Simulation summary

| formula | space group | system | method | result | experiment |
|---|---|---|---|---|---|
| AlTi4N3 | P63/mmc | - | DFT-PBEsol | bulk modulus 212 GPa | bulk modulus = 216 GPa (powder, synchrotron X-ray diffraction in a diamond anvil cell to 55 GPa) |
| O₂₄Sn₈Sr₇Zn | P4̄m2 | - | r²SCANh | volume 12.9 Å³/atom | - |
| Ba19Se21 | P-1 | - | r²SCAN+rVV10 | volume 35.8 Å³/atom | - |
| Cu3Se2S | P63/mmc | - | r²SCAN+rVV10, with faces that a learned potential relaxed and DFT didn't | formation energy of a 5 nm particle, from slabs that a learned potential relaxed and DFT didn't -0.143 eV per atom | - |
| As₃Cs₅O₁₀ | P4₁2₁2 | neutral O vacancy, O-rich | r²SCAN+rVV10 | formation energy 2.05 eV | - |
| π-lutetium borate | - | ion: Cu, by: interstitial, directions: 1 | a search for hops corrected in HSE06 (with a learned potential, which alone relaxed some or all structures) | migration barrier for interstitial Cu along the easiest path, by HSE06 1.61 eV | - |
| AgCu3Ti4O12 | Im-3 | - | DFT (r2SCAN) | bulk modulus 230 GPa | - |
| B₃C₃Sc | Pmm2 | - | DFT (r2SCAN) | calculated band gap 0.00 eV | - |
| InS₆Sc₈Se₆ | Pm | - | DFT (r2SCAN) | shear modulus 31 GPa; Young's modulus 75 GPa | - |
| PbSe (lead selenide) | Cmcm | - | vdW-DF-cx | volume 27.9 Å³/atom | PbSe (Fm-3m): volume = 28.67 Å³/atom (298 K, diffraction) |
| AsRh₂ | Fm3̄m | - | DFT (r2SCAN) | shear modulus 80 GPa; Young's modulus 214 GPa | - |
| AuRuTa₂ (001) surface | Pmma | - | DFT (r2SCAN) | adsorption energy of whole H2O in r2SCAN -0.68 eV | - |